First-principles data

Within r2SCAN+rVV10, the (11-1) surface of monoclinic VSe2I2 [C2/m, monoclinic] is found to have a specific surface energy of 0.2 J/m^2.
Within r2SCAN, germanium dissolved at low concentration in orthorhombic Hf3InN [Cmcm, orthorhombic] is found to have a ΔH_sol(Ge) of -1.38 eV, a solution energy of Ge at the solubility limit of 0.50 eV and a Ge-induced volume change per dopant atom of -7.7 Å³.
Within BEEF-vdW, on RPBE's structures, the (11-20) surface of rhombohedral V6MnGa [R-3m, rhombohedral] (slab: large) is found to have an adsorption energy ΔE_ads of CO calculated with the BEEF-vdW functional of -2.47 eV.
tetragonal Pd3CuZn4 [P4/mmm, tetragonal] was studied in r2SCAN, where its cell volume per atom equals 14 Å³/atom.
The (110) surface of tetragonal Dy5Zn3 [P4/mmm, tetragonal] was studied in r2SCAN, where its specific surface energy equals 1.1 J/m^2.
The (112) surface of tetragonal ScMo2Al4 [I4/mmm, tetragonal] was studied in r2SCAN, where its work function equals 4.3 eV.
Within r2SCAN+rVV10, monoclinic Au3In20MoSe32 [Cm, monoclinic] is found to have a shear modulus of elasticity of 15 GPa and an elastic modulus of 40 GPa.
cubic IrGe32Si31 [P-43m, cubic] was studied in r2SCAN, where its cell volume per atom equals 21 Å³/atom.
Within RPBE, the (001) surface of monoclinic K2LiNbO4 [P21/c, monoclinic] (remark: relaxed again to a c axis 7% longer than its try's) is found to have a hydrogen adsorption energy calculated with the RPBE functional of 1.51 eV.
monoclinic Ga4SiO8 [C2/m, monoclinic] was studied in DD-RSH-CAM with spin-orbit coupling, where its theoretical VBM–CBM gap equals 6.3 eV.
Within r2SCAN+U, K2NiF4-type Pr2NiO4 is found to have a cell volume per atom of 13 Å³/atom. As measured, Pr2NiO4 (Cmce) has a volume of 13.16 Å³/atom (diffraction).
orthorhombic SrTi2O5 [Cmcm, orthorhombic] was studied in r2SCAN, where its shear modulus of elasticity equals 56 GPa and its elastic modulus equals 148 GPa.
hexagonal Pd5AuIn3 [P63/mcm, hexagonal] was studied in r2SCAN, where its formation energy per atom equals -0.5 eV per atom.
cubic YbNi2 [Fd-3m, cubic] was studied in r2SCAN, where its B0 equals 119 GPa.
tetragonal Ti3NiZn2 [P4mm, tetragonal] was studied in r2SCAN+rVV10, where its formation energy per atom equals -0.3 eV per atom.
orthorhombic SrLaAuS3 [Cmcm, orthorhombic] was studied in HSE06, where its theoretical VBM–CBM gap equals 2.5 eV.